Within BEEF-vdW, NbZnI4 (C2/m) is found to have a DOS within ~0.2 eV of E_F of 0.770 states/eV per atom.

Within rVV10, S5 Se1 Ti2 Zr1 (P3m1, no. 156) is found to have a DOS within ~0.2 eV of E_F of 0.167 states/eV per atom, a G_VRH of 25.23 GPa, an E_VRH of 62.56 GPa, an elastic stiffness coefficient c11 of 128.3 GPa, an elastic stiffness coefficient c12 of 29.11 GPa and an elastic stiffness coefficient c13 of 12.12 GPa.

Ba1 P4 Pd2 (I4/mmm, no. 139) was studied in BEEF-vdW, where its DOS within ~0.2 eV of E_F equals 0.265 states/eV per atom.

Ge2 Hf1 Nb1 Sc2 (P-4m2, no. 115) was studied in LDA+SOC, where its DOS within ~0.2 eV of E_F equals 0.840 states/eV per atom.

Within DFT (LDA), Au3AsSe4 (P-43m) is found to have a DOS within ~0.2 eV of E_F of 0.559 states/eV per atom.

Within DFT (LDA), Ca2 Si1 Zn3 (R-3m, no. 166) is found to have a DOS within ~0.2 eV of E_F of 0.452 states/eV per atom.

C1 V2 Zr1 (Cmcm, no. 63) (cell parameters taken from NbV2C) was studied in r²SCAN+SOC, where its DOS within ~0.2 eV of E_F equals 0.672 states/eV per atom.

Rh3 Sb1 (Pm-3m, no. 221) (biaxially strained by +1.2% in the (001) plane) was studied in DFT (r2SCAN), where its DOS within ~0.2 eV of E_F equals 0.480 states/eV per atom, its ⟨v_F⟩ equals 3.644 10⁵ m/s, its elastic strain energy equals 4.638 meV atom⁻¹ and its mean in-plane stress σ_∥ (positive = tensile) equals 4.007 GPa.

C1 Ge2 Si5 (R3m, no. 160) was studied in optB86b-vdW, where its DOS within ~0.2 eV of E_F equals 0.083 states/eV per atom.

Within BEEF-vdW, Al1 As1 B1 N1 (R3m, no. 160) is found to have a DOS within ~0.2 eV of E_F of 0.167 states/eV per atom.

Cs1 Zn2 (Imma, no. 74) (cell parameters taken from CsHg2) was studied in r²SCAN+SOC, where its DOS within ~0.2 eV of E_F equals 0.543 states/eV per atom.

Ag2 Cu1 W1 (I4/mmm, no. 139) (cell parameters taken from WRh2Cu) was studied in HSEsol, where its DOS within ~0.2 eV of E_F equals 0.479 states/eV per atom and its ⟨v_F⟩ equals 4.519 10⁵ m/s.

C4 Hf1 Nb1 Ti2 (Cmmm, no. 65) was studied in r²SCAN+SOC, where its DOS within ~0.2 eV of E_F equals 0.227 states/eV per atom.

Al1 Li2 (Cmmm, no. 65) was studied in HISS, where its DOS within ~0.2 eV of E_F equals 0.222 states/eV per atom.

Within optB88-vdW, C2 W1 (R-3m, no. 166) (cell parameters taken from WB2) is found to have a DOS within ~0.2 eV of E_F of 0.391 states/eV per atom.

La2AgGa3 (Cm) was studied in DFT (r2SCAN), where its DOS within ~0.2 eV of E_F equals 0.398 states/eV per atom, its Drude ħω_p (rms average over x, y and z) equals 2.219 eV and its (ρλ)_avg over directions equals 43.11 10⁻¹⁶ Ω m².

B19 TiPd (Pmma) (+1.12% shear strain between [001] and [100]) was studied in hybrid DFT (HSE06), where its DOS within ~0.2 eV of E_F equals 0.780 states/eV per atom, its ⟨v_F⟩ equals 3.862 10⁵ m/s, its elastic strain energy equals 0.190 meV atom⁻¹ and its shear stress τ equals 0.377 GPa.

Pd5 Ta1 (Cmmm, no. 65) (biaxially strained by +2.4% in the (010) plane) was studied in r²SCAN+D3(BJ)+SOC, where its DOS within ~0.2 eV of E_F equals 0.496 states/eV per atom, its elastic strain energy equals 12.78 meV atom⁻¹ and its mean in-plane stress σ_∥ (positive = tensile) equals 5.447 GPa.

Ag1 Cu1 (P4/nmm, no. 129) was studied in DFT-PBEsol, where its DOS within ~0.2 eV of E_F equals 0.280 states/eV per atom, its ⟨v_F⟩ equals 10.92 10⁵ m/s, its Drude ħω_p (rms average over x, y and z) equals 8.526 eV, its ab-plane unscreened plasma frequency equals 8.699 eV, its c-axis unscreened plasma energy equals 8.168 eV and its (ρλ)_avg over directions equals 8.038 10⁻¹⁶ Ω m².

Within hybrid DFT (HSE06), Mg1 Ti5 (P-6m2, no. 187) is found to have a DOS within ~0.2 eV of E_F of 0.531 states/eV per atom.

Within TM, Al3 Au1 In2 Sc3 (P-62m, no. 189) is found to have a DOS within ~0.2 eV of E_F of 0.422 states/eV per atom.

Within LDA (VWN), Fe3 Ga1 (Immm, no. 71) is found to have a DOS within ~0.2 eV of E_F of 0.826 states/eV per atom, a ⟨v_F⟩ of 2.791 10⁵ m/s, a spin polarisation in the vicinity of the Fermi level of -27.08 % and a largest single-site spin moment (m_max) of 2.270 Bohr magnetons. As measured, Fe3 Ga1 (Fm-3m) has an ordered moment of 1.7 μB (for Fe).

Within LDA (VWN), Cu4 W1 (I4/mmm, no. 139) (remark: doubtful) is found to have a DOS within ~0.2 eV of E_F of 0.463 states/eV per atom.

Within DFT (r2SCAN), Ge1 Si1 Ta2 Ti2 (P4mm, no. 99) is found to have a DOS within ~0.2 eV of E_F of 0.526 states/eV per atom, a Drude ħω_p (rms average over x, y and z) of 4.133 eV, an ab-plane unscreened plasma frequency of 4.665 eV, a (ρλ)_avg over directions of 13.79 10⁻¹⁶ Ω m², an ab-plane ρ × λ of 10.86 10⁻¹⁶ Ω m² and a c-axis resistivity–mean free path product of 29.90 10⁻¹⁶ Ω m².

AuCu4Pd (F-43m) was studied in hybrid DFT (HSE06), where its DOS within ~0.2 eV of E_F equals 0.297 states/eV per atom, its G_VRH equals 55.75 GPa, its E_VRH equals 147.3 GPa, its elastic stiffness coefficient c11 equals 196.8 GPa, its elastic stiffness coefficient c12 equals 106.9 GPa and its elastic stiffness coefficient c44 equals 64.38 GPa.

Within HISS, Ta2 W1 Zr1 (P4/mmm, no. 123) is found to have a DOS within ~0.2 eV of E_F of 1.038 states/eV per atom and a ⟨v_F⟩ of 4.685 10⁵ m/s.

Within hybrid DFT (HSE06), Cu1 Pt1 W1 (P4/nmm, no. 129) (biaxially strained by +2% in the (110) plane) is found to have a DOS within ~0.2 eV of E_F of 0.337 states/eV per atom, an elastic strain energy of 8.603 meV atom⁻¹ and a mean in-plane stress σ_∥ (positive = tensile) of 4.570 GPa.

Ba1 Mo1 O6 Sb1 (P312, no. 149) was studied in hybrid DFT (HSE06), where its DOS within ~0.2 eV of E_F equals 0.238 states/eV per atom.

VTiCN (R3m) was studied in HISS, where its DOS within ~0.2 eV of E_F equals 0.281 states/eV per atom and its ⟨v_F⟩ equals 6.058 10⁵ m/s.

Cu3 Pt1 (Pm-3m, no. 221) (+1% [110] uniaxial strain) was studied in DFT (r2SCAN), where its DOS within ~0.2 eV of E_F equals 0.446 states/eV per atom, its ⟨v_F⟩ equals 5.977 10⁵ m/s, its elastic strain energy equals 0.638 meV atom⁻¹ and its σ (uniaxial, tension positive) equals 1.658 GPa.

δ-AuSn (P63/mmc) was studied in GAM, where its DOS within ~0.2 eV of E_F equals 0.382 states/eV per atom and its ⟨v_F⟩ equals 10.73 10⁵ m/s.

Within TM, Al3 Nb1 Zn2 (P4/mmm, no. 123) (remark: doubtful: the cell isn't fully relaxed) is found to have a DOS within ~0.2 eV of E_F of 0.339 states/eV per atom.